Calculated properties

DFT-PBEsol run on tetragonal PbSi2C3 (I-4m2, #119) finished: elastic constant C33 = 277.1 GPa, elastic constant C44 = 141.4 GPa
DFT-PBEsol run on trigonal Tl2SnF6 (P-3m1, #164) finished: elastic constant C33 = 40.02 GPa, elastic constant C44 = 12.16 GPa, Poisson's ratio (Hill average) = 0.335, longitudinal speed of sound in a polycrystal = 2.670 km/s, transverse speed of sound in a polycrystal = 1.329 km/s, elastic Debye temperature = 173.3 K
DFT-PBEsol run on TaP (P-6m2) finished: elastic constant C33 = 447.9 GPa, elastic constant C44 = 215.4 GPa
DFT-r2SCAN run on rhombohedral Sc3AlN4 (R-3m, #166) finished: elastic constant C33 = 491.7 GPa, elastic constant C44 = 150.7 GPa, Poisson's ratio (Hill average) = 0.213, longitudinal speed of sound in a polycrystal = 10.11 km/s, transverse speed of sound in a polycrystal = 6.105 km/s, elastic Debye temperature = 914.8 K
DFT-r2SCAN run on trigonal ScCu2GaO4 (P-3m1, #164) finished: elastic constant C33 = 450.2 GPa, elastic constant C44 = 25.70 GPa, Poisson's ratio (Hill average) = 0.347, longitudinal speed of sound in a polycrystal = 6.552 km/s, transverse speed of sound in a polycrystal = 3.173 km/s, elastic Debye temperature = 466.3 K
DFT-PBEsol run on GeSnO2 (P4mm) finished: elastic constant C33 = 48.06 GPa, elastic constant C44 = 27.93 GPa
DFT (LDA) run on Cs2PdC2 (P-3m1) finished: elastic constant C33 = 252.3 GPa, elastic constant C44 = 4.38 GPa, Poisson's ratio (Hill average) = 0.335
rev-vdW-DF2 run on hexagonal WReTe4 (P-6m2, #187) finished: elastic constant C33 = 46.84 GPa, elastic constant C44 = 20.93 GPa, Poisson's ratio (Hill average) = 0.260
DFT-PBEsol run on Al2PAs (R3m) finished: elastic constant C33 = 153.4 GPa, elastic constant C44 = 37.43 GPa, Poisson's ratio (Hill average) = 0.272, Vickers hardness (empirical estimate) = 6.421 GPa, longitudinal speed of sound in a polycrystal = 6.661 km/s, transverse speed of sound in a polycrystal = 3.725 km/s
AM05 run on tetragonal ScAlN2 (P4/mmm, #123) finished: elastic constant C33 = 401.7 GPa, elastic constant C44 = 205.2 GPa
DFT-PBE run on tetragonal InAlSb2 (P-4m2, #115), at the lattice parameters of GaAlSb2 finished: elastic constant C33 = 84.17 GPa, elastic constant C44 = 31.52 GPa, Poisson's ratio (Hill average) = 0.336, longitudinal speed of sound in a polycrystal = 4.277 km/s, transverse speed of sound in a polycrystal = 2.123 km/s, elastic Debye temperature = 228.4 K
DFT-PBEsol run on akimotoite (magnesium metasilicate) (R-3, #148) finished: elastic constant C33 = 348.0 GPa, elastic constant C44 = 100.7 GPa, Poisson's ratio (Hill average) = 0.242, longitudinal speed of sound in a polycrystal = 9.833 km/s, transverse speed of sound in a polycrystal = 5.735 km/s, elastic Debye temperature = 916.0 K [measured: C33 = 382 GPa (ilmenite, single crystal), C44 = 106 GPa (ilmenite, single crystal), Poisson's ratio = 0.24 (akimotoite), longitudinal speed of sound = 10.1 km/s (ilmenite, 298 K, isotropic average from elastic moduli), transverse speed of sound = 5.89 km/s (akimotoite), Debye temperature = 943 K (from elastic constants, from the density and sound velocities measured by Weidner and Ito)]
DFT-PBE run on trigonal PbSn2C3 (P3m1, #156) finished: elastic constant C33 = 238.8 GPa, elastic constant C44 = 67.37 GPa, Poisson's ratio (Hill average) = 0.201, longitudinal speed of sound in a polycrystal = 5.226 km/s, transverse speed of sound in a polycrystal = 3.196 km/s, elastic Debye temperature = 403.5 K
DFT-PBEsol run on NaMgBi (P4/nmm) finished: elastic constant C33 = 46.23 GPa, elastic constant C44 = 10.65 GPa, Poisson's ratio (Hill average) = 0.271, longitudinal speed of sound in a polycrystal = 2.994 km/s, transverse speed of sound in a polycrystal = 1.679 km/s, elastic Debye temperature = 182.2 K
PBEsol+D3(BJ) run on trigonal Ga2AlSb3 (P3m1, #156) finished: elastic constant C33 = 111.7 GPa, elastic constant C44 = 27.98 GPa
rev-vdW-DF2 run on tungstenite (tungsten disulfide) (P6_3/mmc, #194) finished: elastic constant C33 = 52.10 GPa, elastic constant C44 = 17.42 GPa, Poisson's ratio (Hill average) = 0.207
DFT-PBEsol run on tetragonal MgSnS2 (P4/mmm, #123) finished: elastic constant C33 = 152.2 GPa, elastic constant C44 = 25.93 GPa, Poisson's ratio (Hill average) = 0.258, longitudinal speed of sound in a polycrystal = 5.308 km/s, transverse speed of sound in a polycrystal = 3.033 km/s, elastic Debye temperature = 362.4 K
DFT-PBEsol run on trigonal GaAl2P3 (P3m1, #156) finished: elastic constant C33 = 169.6 GPa, elastic constant C44 = 42.19 GPa, Poisson's ratio (Hill average) = 0.265, Vickers hardness (empirical estimate) = 7.248 GPa, longitudinal speed of sound in a polycrystal = 7.142 km/s, transverse speed of sound in a polycrystal = 4.036 km/s
DFT-r2SCAN run on trigonal In2AlSb3 (P-3m1, #164) finished: elastic constant C33 = 71.72 GPa, elastic constant C44 = 31.34 GPa, Poisson's ratio (Hill average) = 0.371, longitudinal speed of sound in a polycrystal = 3.510 km/s, transverse speed of sound in a polycrystal = 1.590 km/s, elastic Debye temperature = 178.8 K
revPBE+D3(BJ) run on PbSi3C2Ge2 (P3m1) finished: elastic constant C33 = 245.0 GPa, elastic constant C44 = 47.39 GPa, Poisson's ratio (Hill average) = 0.250, longitudinal speed of sound in a polycrystal = 5.176 km/s, transverse speed of sound in a polycrystal = 2.989 km/s, elastic Debye temperature = 382.3 K
DFT-PBE run on trigonal Ga2AlAs3 (P3m1, #156) finished: elastic constant C33 = 132.0 GPa, elastic constant C44 = 35.36 GPa
DFT (LDA) run on germanium disulfide-II finished: elastic constant C33 = 59.03 GPa, elastic constant C44 = 35.25 GPa
DFT (LDA) run on trigonal selenium (P3_121, #152) finished: elastic constant C33 = 118.5 GPa, elastic constant C44 = 47.93 GPa, Poisson's ratio (Hill average) = 0.234 [measured: C33 = 74.1 GPa (hexagonal, single crystal, 300 K), C44 = 18.3 GPa (at room temperature, on a single crystal), Poisson's ratio = 0.27]
GFN1-xTB (tight binding) run on 2H-silicon carbide (P6_3mc, #186), wurtzite input cell finished: elastic constant C33 = 469.4 GPa, elastic constant C44 = 107.4 GPa, Poisson's ratio (Hill average) = 0.231, Vickers hardness (empirical estimate) = 20.07 GPa, longitudinal speed of sound in a polycrystal = 11.37 km/s, transverse speed of sound in a polycrystal = 6.721 km/s [measured: SiC (phase not stated): Poisson's ratio = 0.17 (ceramic grade SiC-1), hardness = 24.52 GPa, longitudinal speed of sound = 13.06 km/s (approximate), transverse speed of sound = 7.54 km/s (ceramic, armour-grade tile, density 3.152 g/cm3, ultrasonic)]